DFT results

When cubic TiCu2Ga (Fm-3m, no. 225) is calculated with DFT (PBEsol), the volume per atom is 13 Å³/atom.

When Cr on the Ge site (CrGe) in chalcopyrite CdGeAs2 (1 of 8 replaced) is calculated with r2SCAN meta-GGA, the net spin magnetic moment per cell is 2 Bohr magnetons and the largest single-site spin moment (m_max) is 2.773 Bohr magnetons.

We ran HISS on the (100) surface of FeIrPt6 (I4/mmm) (9.6 Å film) and found that its DOS within ~0.2 eV of E_F is 0.436 states/eV per atom, its spin polarisation of the electronic states near the Fermi level is -17.20 % and its largest single-site spin moment (m_max) is 3.851 Bohr magnetons.

When a (101) thin film of Ti5Sb3 (~7 Å thick, outermost Ti replaced by Zr) is calculated with DFT-LDA, the DOS within ~0.2 eV of E_F is 1.113 states/eV per atom.

We ran HSE06 hybrid DFT on the (110) surface of TaSe4 (P4/mcc) (12.5 Å film) and found that its theoretical energy gap is 0.0 eV.

When Zr on the Nb site (Zr_Nb) (next to 4 Nb and 12 V) in trigonal Nb3V8Mo (P3m1, no. 156) (1 of 9 replaced) is calculated with HSE06 hybrid DFT, the substitution energy is 0.7 eV.

When S substituting for Cl in CuH3NCl (I213) (1 in 8) is calculated with r²SCAN+D3(BJ)-ATM, the net spin magnetic moment per cell is 1 Bohr magnetons and the largest single-site spin moment (m_max) is 0.198 Bohr magnetons.

When a neutral Ti-on-Al antisite (site 2 of 2) in Ti3TaAl4 (C2/m) (32-atom cell) is calculated with r2SCAN meta-GGA, the avg. 1NN radial relaxation around the defect (+ outward, − inward) is -0.011 angstrom and the maximum host-atom displacement is 0.039 angstrom.

We ran r²SCAN+rVV10 on the (110) face of tetragonal Ni3Ga2Al (P4/mmm, no. 123) (t_film = 4.0 Å) and found that its theoretical energy gap is 0.0 eV.

We ran HSE06 hybrid DFT on Heusler TiCo2Al (Fm-3m) (remark: doubtful) and found that its DOS within ~0.4 eV of E_F is 0.244 states/eV per atom, its spin polarisation of the electronic states near the Fermi level is 69.72 % and its largest single-site spin moment (m_max) is 1.087 Bohr magnetons. Experimentally, it has an ordered moment of 0.35 μB (for Co).

We ran r2SCAN meta-GGA on the (110) face of monoclinic La3Au2Si4 (C2/m, no. 12) (t_film = 7.9 Å) and found that its mean nearest-neighbour (NN) spacing is 2.616 angstrom, its film thickness measured between the outermost atomic centers is 6.479 angstrom and its minimum nearest-neighbour distance is 2.369 angstrom.

When neutral C on the N site (CN) (site 5 of 5) in trigonal Ti5NbCN5 (P3m1, no. 156) (48-atom simulation cell, with respect to the elemental phases) is calculated with MACE-MPA-0 (machine-learned potential), the formation enthalpy is 1.5 eV.

When orthorhombic BaSrSn4O6 (Amm2, no. 38) is calculated with HSE06 hybrid DFT, the CBM effective mass is 0.23 m_e.

We ran r2SCAN meta-GGA on a (101) thin film of Cu2Al5 (thickness ≈ 8 Å) and found that its electron work function is 4.1 eV.

We ran r2SCAN meta-GGA on the (110) face of cubic MoCo2Al (Fm-3m, no. 225) (t_film = 8.2 Å) and found that its net magnetic moment μ is 0.5 μB/atom.

We ran rVV10 on a neutral vacant Ta site (VTa) (site 3 of 3) in rhombohedral Ta3MoS7Se (R3m, no. 160) (supercell of 36 atoms) and found that its DOS within ~0.4 eV of E_F is 0.537 states/eV per atom.